Simulation summary

CuInTeS in I2_12_12_1, No. 24
functional: r2SCAN+rVV10
remark: the crystal is unstable
−ΔE_rxn for O2 uptake: 5.28 eV per molecule

CsBaBi in F-43m, No. 216
functional: r2SCAN+rVV10
mass per unit volume: 5.58 g/cm3
energy above the lowest-energy combination of other phases: 246 meV atom⁻¹
E_coh per atom: 2.53 eV atom⁻¹

K3Ir2H9 in P6_3/mmc, No. 194
functional: r²SCAN
shear modulus of elasticity: 11 GPa
Young's modulus: 29 GPa

TaTe4 in P4/mcc
functional: r2SCAN+rVV10
shear modulus of elasticity: 24.5 GPa
Young's modulus: 62 GPa

Ni5B3 in I4/mcm, No. 140
functional: the RPA on the volume (on r2SCAN's orbitals)
V0 (RPA): 8.71 A^3/atom

FePt6Zn in P4/mmm
functional: r²SCAN
magnetic moment per atom: 0.60 μB per atom

Zr3WN6 in Ia-3, No. 206
functional: G0W0 with the Wannier-Mott model (from r2SCAN)
remark: with the binding by the Wannier-Mott model
calculated optical energy gap from BSE on top of G0W0: 1.66 eV
G0W0-BSE energy of the first direct exciton: 1.66 eV

rutile MnF2 in P42/mnm
functional: r2SCAN+U
volume: 13.2 A^3/atom
experiment: volume 13.11 Å³/atom (diffraction)

magnesium nitride in Pn-3m, No. 224
functional: HSE06
calculated minimum vertical gap between the valence and conduction bands: 2.40 eV
experiment: Mg3N2 (anti-bixbyite, Ia-3): band gap 2.8 eV

barium monoferrite in Cmc2_1, No. 36
functional: HSE06
magnetic moment per atom: 0.00 μB per atom

Rh4InAs3 in Imm2, (001) surface
functional: r²SCAN
γ_surf: 1.25 J m-2

CoIr3 in I4/mmm, No. 139
functional: r²SCAN
mass per unit volume: 19.46 g/cm3
energy above the lowest-energy combination of other phases: 3 meV atom⁻¹
E_coh per atom: 6.52 eV atom⁻¹
electronic DOS g(EF): 0.73 per eV per atom

ordered Cd0.8Zn0.2O in Cmc2_1, No. 36, temperature: 300
functional: PET-OMAD, anharmonic (SCPH), on a structure that the potential relaxed and DFT didn't
lowest static phonon frequency in the supercell at 300 K (SCPH, machine-learned potential): 26 1/cm
static frequency of the softest cell-doubling mode at 300 K (SCPH, machine-learned potential): 30 1/cm
anharmonicity measure σ including zero-point motion at 300 K from SCPH with a machine-learned potential: 0.30
vibrational free energy at 300 K from SCPH with a machine-learned potential: 0.9 meV atom⁻¹
temperature above which the structure is dynamically stable by SCPH with a machine-learning interatomic potential: 0.0 K
degree of anharmonicity σ at 300 K from SCPH with a machine-learning interatomic potential, neglecting zero-point vibrations: 0.28

CaZn2As2 in P-3m1, No. 164
functional: r2SCAN+rVV10
magnetic moment per atom: 0.00 μB per atom

NaFeAlH6 in F-43m, No. 216
functional: r²SCAN
mass per unit volume: 3.03 g/cm3
energy above the lowest-energy combination of other phases: 127 meV atom⁻¹
E_coh per atom: 2.67 eV atom⁻¹

Mn2CrSbO6 in P21/c
functional: r2SCAN+U
E_form: -2.00 eV atom⁻¹